Simulation summary

r2SCAN meta-GGA run on Ca₃CdO₄ (100) surface in No. 44 finished: surface energy = 0.9 J/m²
r2SCAN meta-GGA run on Ga₂O₆Sr₃ in No. 146 finished: volume = 16 Å³ per atom
r2SCAN+rVV10 run on Mg₂O₃Zn in No. 164 finished: shear modulus = 107 GPa, Young's modulus = 269 GPa
HSE06 hybrid DFT run on wurtzite ZnTe in P63mc finished: calculated least direct gap = 2.26 eV [experimental value: ZnTe (P63mc): band gap = 2.3 eV (nanostructure, micro-photoluminescence of single nanowires at room temperature)]